First-principles data

We ran DFT (PBE) on trigonal TiVMoN3 [P3m1, no. 156] (P = 3 GPa) and found that its cell volume per atom is 9 A^3/atom.
When trigonal WZrSSe3 [P3m1, no. 156] is calculated with GFN1-xTB (tight binding) (remark: doubtful: it relaxed to a cell whose proportions differ from the given one's by over 8%; without LO-TO splitting), the ω_max(Γ) is 370 cm^-1.
We ran SevenNet-l3i5 (machine-learned potential) on hexagonal gallium monoarsenide (GaAs) [P63/mmc, no. 194] and found that its cell volume per atom is 20 A^3/atom. Measurements on GaAs (F-43m) find a volume of 22.59 Å³/atom (diffraction).
We ran SevenNet-0 (machine-learned potential) on VMo7N8 [P3m1] and found that its lowest ω_opt(Γ) (< 0 if imaginary) is 64.09 cm^-1.
When orthorhombic Li2PdP2O7 [Imma, no. 74] (under uniaxial strain of +2.25% in the [100] direction, other dimensions fixed) is calculated with DFT (PBE) (remark: doubtful), the reciprocal of the direction-averaged inverse hole effective mass is 1.490 m₀.
When tetragonal LiCuH2 [P4/mmm, no. 123] is calculated with PBEsol+D3(BJ), the calculated energy gap is 0.0 eV.
We ran r2SCAN+rVV10 on cubic AgCu2Sn [F-43m, no. 216] and found that its N(E) within ~0.2 eV of E_F is 0.204 states/eV per atom and its Fermi velocity averaged over the Fermi surface is 13.14 10⁵ m/s.
We ran MACE-MPA-0 (machine-learned potential) on SrCaCo2O5 [Pmmm] (-0.8% biaxial strain in the (001) plane) and found that its cell volume per atom is 12 A^3/atom.
We ran PW91 on cubic Ba2TiPbO6 [Fm-3m, no. 225] and found that its CBM effective mass is 0.37 m₀.
We ran PBE0@PBE on Ga4TeSe2S [P3m1] and found that its calculated direct gap E_g,dir is 1.698 eV.
When V2Al5 [P4/mbm] (+0.5% uniaxial strain along [100]) is calculated with MACE-MPA-0 (machine-learned potential), the E_strained − E_unstrained is 0.253 meV per atom and the uniaxial stress (tension positive) is 1.028 GPa.
We ran GFN1-xTB (tight binding) on 8H-carborundum (+1% equibiaxial strain in (0001)) and found that its E_strained − E_unstrained is 3.405 meV per atom and its average in-plane normal stress (+ tensile, − compressive) is 4.763 GPa.
When hexagonal iron(III) phosphide (FeP) [P63/mmc, no. 194] is calculated with DFT-LDA, the lowest ω_opt(Γ) (< 0 if imaginary) is 156.0 cm^-1.
When tetragonal Ni3Zn2Al [P4/mmm, no. 123] (+2.4% [110] uniaxial strain) is calculated with PET-OMAD-S (machine-learned potential), the E_strained − E_unstrained is 1.164 meV per atom and the uniaxial stress (tension positive) is 1.026 GPa.
We ran DFT (PBEsol) on monoclinic cadmium tetraphosphide (CdP4) [P21/c, no. 14] (+2.25% [001] uniaxial strain) and found that its d_max from P to its first coordination shell is 2.285 Å and its average strain perpendicular to the loading direction is -0.646 %.
When cubic titanium(IV) oxide (TiO2) [Fd-3m, no. 227] is calculated with revPBE, the cell volume per atom is 25 A^3/atom. In the lab, TiO2 (P42/mnm) shows a volume of 10.41 Å³/atom (diffraction).
When rhombohedral ordered AlP0.5As0.5 [R3m, no. 160] is calculated with PBE+D3, the calculated energy gap is 1.4 eV.
We ran DFT (PBE) on orthorhombic CoNiCu2 [Pmm2, no. 25] (under uniaxial strain of +2% in the [100] direction, other dimensions fixed) and found that its N(E) within ~0.2 eV of E_F is 0.927 states/eV per atom, its spin polarization around the Fermi energy is -57.57 %, its maximum local spin moment is 1.805 Bohr magnetons and its E_strained − E_unstrained is 2.809 meV per atom.
When trigonal Al3P2As [P3m1, no. 156] (under uniaxial strain of +1% in the [0001] direction, other dimensions fixed) is calculated with PBE+D3(BJ), the calculated direct gap E_g,dir is 2.454 eV.
We ran LAK on ScPb2NbO6 [Amm2] (+2% biaxial strain in the (001) plane) and found that its cell volume per atom is 15 A^3/atom.
When hexagonal MoReS4 [P-6m2, no. 187] (P = 2 GPa) is calculated with optB88-vdW, the N(E) within ~0.2 eV of E_F is 0.632 states/eV per atom.
When SrPbAsI [Pmm2] is calculated with PET-MAD-S 1.6+D3(BJ) (machine-learned potential), the cell volume per atom is 46 A^3/atom.
When tetragonal Ca2Pb3Ge3 [P-4m2, no. 115] is calculated with DFT (PBEsol), the cell volume per atom is 24 A^3/atom.
We ran DFT (PBEsol) on ZnSnO3 [R32] and found that its compression modulus is 171 GPa.
We ran r2SCAN meta-GGA on xifengite (Fe5Si3) (-1.2% equibiaxial strain in (0001)) and found that its total magnetic moment per atom is 1.1 μ_B/atom. In experiments on unstrained Fe5Si3 (D8_8 (Mn5Si3 type), P63/mcm), the saturation moment per atom is 0.606 μB (0 K).
We ran DFT-LDA on thiospinel manganese thiochromite (remark: not the ground state) and found that its total magnetic moment per atom is 1.6 μ_B/atom. In experiments on it, the saturation moment per atom is 0.1857 μB (powder, 4.2 K, magnetisation).
We ran MACE-MPA-0 (machine-learned potential) on tetragonal IrCo2Ni [P4/mmm, no. 123] and found that its ΔE_f is 0.1 eV atom⁻¹.
We ran r2SCAN meta-GGA on hexagonal ordered W0.8Mo0.2N [P-6m2, no. 187] (+0.5% [0001] uniaxial strain) and found that its average strain perpendicular to the loading direction is -0.139 %.
We ran optB88-vdW on rhombohedral ZrMoC2 [R-3m, no. 166] (-3.6% [0001] uniaxial strain) and found that its cell volume per atom is 11 A^3/atom.
We ran rSCAN on tetragonal Pb3ZrNb2O9 [P4/mmm, no. 123] and found that its N(E) within ~0.4 eV of E_F is 0.293 states/eV per atom.
When Co3Pd3Sn2 [R3m] is calculated with MACE-MPA-0 (machine-learned potential), the cell volume per atom is 15 A^3/atom.
We ran PET-OMAD-S (machine-learned potential) on K5Cl3Br2 [R-3m] and found that its elastic constant C44 is 12.74 GPa, its VRH Poisson's ratio is 0.286, its polycrystalline longitudinal sound velocity is 3.521 km s⁻¹, its polycrystalline transverse sound velocity is 1.929 km s⁻¹ and its Debye temperature from elastic constants is 201.2 K.